Computed values

formula & space group & system & measured & theory & remark & result \\
\hline
AsI₃ & R3̄ & - & band gap 2.31 eV (90 K, indirect, optical absorption) & HSE06@PBE & - & calculated energy band gap 2.66 eV \\
ordered FeGe₀.₅Si₀.₅ & P6̄m2 & - & - & PET-OMat-S (machine-learned potential) & - & VRH shear modulus G 87.49 GPa; E_VRH 222.3 GPa; C11 297.6 GPa; C12 142.5 GPa; C13 74.28 GPa; C33 283.1 GPa \\
PdNi2 & Immm & (010) surface, 3.5 Å film & - & PBEsol & - & net magnetization 0.62 μB per atom \\
ordered Ba₀.₂Sr₀.₈O(010) surface & Immm & 7.8 Å film & - & PBEsol & - & CBM depth below vacuum 1.24 eV \\
TiSnO₄ & I4₁/a & - & - & rigid-ion Morse (force field) & - & atomic volume 11.5 Å³ per atom \\
SiO₂ & P6₃22 & Sn_Si, 1 in 12 & undoped SiO2 (phase not stated): band gap 9.0 eV (indirect) & PBE0@PBE & - & calculated largest gap near E_F 6.726 eV; calculated energy gap between occupied and unoccupied states 6.726 eV \\
CaMg₂ & P6₃/mmc & - & a = 6.23, c = 10.12 Å (hexagonal, phase in as-cast multiphase Mg-Ca-Mn-Zr-Y alloy, XRD) & PBEsol & - & a-axis lattice constant 6.229 Å; unit-cell edge length c 9.863 Å; ρ 1.778 g/cm3; nearest-neighbor distance averaged over all atoms 3.226 Å; average distance between Ca and its 16 nearest neighbours 3.653 Å \\
ordered Sn₀.₅Si₀.₅O₂(110) surface & I4₁/amd & 9.3 Å film & - & PBEsol & - & valence band maximum below the vacuum level 7.91 eV \\
RuCoPtNi & P4mm & - & - & MACE-MPA-0 (machine-learned potential) & - & VRH shear modulus G 108.4 GPa; E_VRH 279.5 GPa; C11 412.8 GPa; C12 119.6 GPa; C13 164.4 GPa; C33 280.2 GPa \\
ordered In₀.₅Ga₀.₅S & P3̄m1 & nanosheet, 2 layers & - & PBE+D3 & - & CBM depth below vacuum 4.63 eV \\
ordered Mg₀.₂₅Zn₀.₇₅O & Pm3̄m & - & - & PBE & - & bulk modulus B 163 GPa \\
hcp Co & P63/mmc & (0001) surface, 18.1 Å film & work function 5.1 eV (hcp, (0001) face, 300 K, photoemission) & PW91 & - & vacuum work function 5.00 eV \\
MgCdZnO₃ & P3m1 & v_O⁰ (next to 1 Mg and 3 Zn), 24-atom cell & - & PBE & - & average outward breathing displacement of the defect's nearest neighbours -0.037 Å; largest displacement magnitude among host-lattice atoms 0.050 Å \\
zinc-blende FeN & F4̄3m & - & volume 9.99 Å³/atom (diffraction) & PBEsol & - & atomic volume 9.1 Å³ per atom \\
orthorhombic PtGe(001) surface & - & 6.2 Å film & - & PBE & doubtful & near-Fermi-level density of states (DOS, window half-width ≈ 0.2 eV) 0.504 states/eV per atom \\
α-Sn & Fd3̄m & As_Sn, 1 in 32 & - & PET-OMat-S (machine-learned potential) & - & substitutional energy 0.22 eV \\
HfVO₄ & Cmmm & - & - & LDA & - & net magnetization 0.17 μB per atom \\
ZrS₂ & - & nanosheet, under +1% of biaxial strain in its plane & - & HSE06 & - & calculated largest gap near E_F 2.144 eV; calculated energy gap between occupied and unoccupied states 2.144 eV \\
scheelite HfGeO₄(001) surface & - & 7.8 Å film & - & HSE06@PBE & - & CBM depth below vacuum 3.29 eV \\
BiSb3Te6 & P1 & neutral Te vacancy (site 5 of 6), 30-atom cell, from the pure elements & - & r2SCAN+D3(BJ)-ATM & doubtful: it includes the strain energy of another functional's geometry & defect formation energy 1.52 eV \\
CsAlS₂ & C2/c & - & - & r2SCAN & - & ρ 2.975 g/cm3; nearest-neighbor distance averaged over all atoms 2.612 Å; a-axis lattice constant 7.535 Å; b lattice parameter 12.40 Å; unit-cell edge length c 5.781 Å; β (conventional cell) 112.2 degrees \\
YScAlN₃ & P3m1 & v_Sc⁰, 24-atom cell & - & HSE06 & - & calculated energy gap between occupied and unoccupied states 0.000 eV \\
NaGeI₃ & P2₁/m & nanosheet, 2 layers & - & r2SCAN+rVV10 & - & valence band maximum below the vacuum level 6.19 eV \\
tetragonal AgInSe₂ & - & - & formation enthalpy -241.8 kJ/mol & MACE-MPA-0 (machine-learned potential) & - & formation energy from the elements -0.44 eV/atom \\